Calculated properties

* S4 Se2 Ta1 W2 (space group Cm): r2SCAN+D3(BJ) volume 19 Å3/atom
* hexagonal cadmium selenide: PET-OMAD-S+D3(BJ) (machine-learned potential) volume 27 Å3/atom [lab value: volume = 28.05 Å³/atom (diffraction)]